Calculated properties

We ran DFT (PBEsol) on a (11-20)-oriented ordered Rb0.5Na0.5HgBr3 surface (R-3, no. 148) (14.2 Å slab) (remark: doubtful: the cells may differ in a second way, such as a distortion that only some of them made, so their differences needn't come from the stated change) and found that its surface energy is 0.08 J/m2. When a neutral missing cesium atom in Cs2ZrO3 (Cmcm, no. 63) (simulation box of 36 atoms) is calculated with DFT (r2SCAN), the net spin moment of the cell is 1 μB and the largest spin moment on one atom is 0.053 μB. We ran r2SCAN+SOC on the (110) surface of MgLaZnIn (F-43m) (12.8 Å film) (remark: doubtful: it includes the strain energy of another functional's geometry) and found that its surface energy is 0.80 J/m2. When a neutral In-on-Ga antisite in In2GaN3 (P31m) (36-atom cell) is calculated with hybrid DFT (HSE06), the computed widest gap near the Fermi level is 1.194 eV and the computed gap between filled and empty levels is 1.194 eV. We ran r2SCAN+D3(BJ)-ATM on Cd substituting for Ga (site 3 of 3) in ScCu4Ga3O8 (P2/m) (1 in 6) and found that its substitution energy is 2.96 eV. We ran hybrid DFT (HSE06) on a neutral missing carbon atom in La3TlC (Pm-3m, no. 221) (simulation box of 35 atoms) and found that its density of states within about 0.4 eV of the Fermi level is 0.488 states/eV per atom. When a (110) film of MgHfZrAg (t ≈ 9 Å, outermost Ag atoms replaced with Li) is calculated with DFT (PBEsol), the density of states within about 0.2 eV of the Fermi level is 1.056 states/eV per atom. We ran PBEsol+D3(BJ) on a (100)-oriented Rb2AsOF5 surface (I4mm, no. 107) (11.8 Å slab) and found that its ionization potential is 5.98 eV. When the (110) surface of RbBi2Br7 (P-1) (12.7 Å film) is calculated with DFT (r2SCAN), the ionization potential is 5.91 eV. We ran HSE12s on a (110)-oriented LaScZn2 surface (P4/mmm, no. 123) (7.3 Å slab) and found that its density of states within about 0.2 eV of the Fermi level is 0.779 states/eV per atom. We ran optB88-vdW on the (110) surface of Hf3TaRh2 (P4/mmm) (9.2 Å film) (remark: doubtful: it includes the strain energy of another functional's geometry) and found that its surface energy is 2.09 J/m2. When As substituting for Te in Bi2O2Te (I4/mmm) (1 in 5) is calculated with DFT (r2SCAN), the substitution energy is 1.64 eV. When a (100)-oriented YBiV2O8 surface (I-4m2, no. 119) (10.8 Å slab) is calculated with hybrid DFT (HSE06), the computed band gap is 4.11 eV. When bulk Bi0.5Y0.5VO4 (alloy, I41/amd) is measured, the band gap is 2.7 eV (diffuse reflectance onset). We ran DFT (PBEsol) on the (100) surface of alpha-cristobalite GeO2 (P41212) (5.0 Å film) and found that its ionization potential is 8.42 eV. We ran MACE-MPA-0 (machine-learned potential) on a substitutional chromium impurity at the titanium site (site 1 of 2) in Ni3Ti-type TiPd3 (1 of 12 replaced) and found that its substitution energy is 2.04 eV. We ran DFT (PBEsol) on a neutral Bi vacancy in MgCo2BiO6 (R3) (40-atom cell) and found that its density of states within about 0.4 eV of the Fermi level is 0.512 states/eV per atom, its spin polarisation near the Fermi level is -18.62 %, its net spin moment of the cell is 2.342 μB and its largest spin moment on one atom is 0.326 μB. We ran MGGAC on a (110) film of MgTi2Mo (slab thickness of about 9 Å, indexed in the ordered cell, Mg atoms nearest the surface replaced with Cd) and found that its density of states within about 0.2 eV of the Fermi level is 1.118 states/eV per atom. We ran DFT (PBEsol) on a (101)-oriented Pt4Pd5Ge4 surface (I4/m, no. 87) (11.1 Å slab) and found that its surface energy is 1.45 J/m2. We ran SOGGA on a (110)-oriented TaNbCo surface (Fmmm, no. 69) (8.5 Å slab) (remark: doubtful: it includes the strain energy of another functional's geometry) and found that its surface energy is 3.11 J/m2. We ran MACE-MPA-0 (machine-learned potential) on a substitutional cobalt impurity at the ruthenium site (13-fold site) in MoRu3Si2 (P4/mmm, no. 123) (1 of 12 replaced) and found that its substitution energy is 0.35 eV. We ran DFT (r2SCAN) on a substitutional oxygen impurity at the nitrogen site in Ba8AuN2 (P-1, no. 2) (1 of 6 replaced) and found that its substitution energy is -3.76 eV. When the (10-10) surface of HfZr2 (P6/mmm) (12.9 Å film) is calculated with SevenNet-0 (machine-learned potential), the surface energy is 1.46 J/m2. We ran DFT (PBEsol) on a (101)-oriented Pd3CuIn2 surface (P4/mmm, no. 123) (9.2 Å slab) and found that its work function is 4.34 eV. We ran DFT-LDA on the (0001) surface of NiSn3 (P63/m) (7.9 Å film) and found that its work function is 4.29 eV. We ran hybrid DFT (HSE06) on a substitutional gallium impurity at the silicon site (site 3 of 5) in Ge2Si9C (Cm, no. 8) (1 of 36 replaced) (remark: doubtful: the k-points may have missed a band edge, or a crossing of bands) and found that its computed widest gap near the Fermi level is 0.816 eV. We ran HSE06+D3(BJ) on a sheet of NbTe2 (P63/mmc, no. 194) (3 monolayers) and found that its computed band gap is 0.00 eV. When bulk NbTe2 (phase not stated) is measured, the band gap is 0 eV (metallic, no gap). We ran DFT (PBEsol) on MgNiH3 (Pm-3m, no. 221) and found that its volume is 7.3 Å³/atom. We ran DFT (r2SCAN) on C substituting for N (site 2 of 2) in In4N2PAs (R3m) (1 in 8) and found that its density of states within about 0.4 eV of the Fermi level is 0.109 states/eV per atom. When MoReSe4 (Pmmn, no. 59) is calculated with rVV10 (remark: without LO-TO splitting), the highest zone-center phonon is 290 cm-1. When LiMnPO4 (Cmcm, no. 63) is calculated with DFT (PBEsol) (remark: not the ground state), the computed widest gap near the Fermi level is 1.004 eV and the computed gap between filled and empty levels is 1.004 eV. When the (100) surface of ZrAuAl2 (Cmcm) (10.2 Å film) is calculated with r2SCAN+SOC, the density of states within about 0.2 eV of the Fermi level is 0.558 states/eV per atom. We ran r2SCAN+D3(BJ) on a sheet of H2Cd2O3 (P-3m1) (2 layers) and found that its ionization potential is 4.00 eV.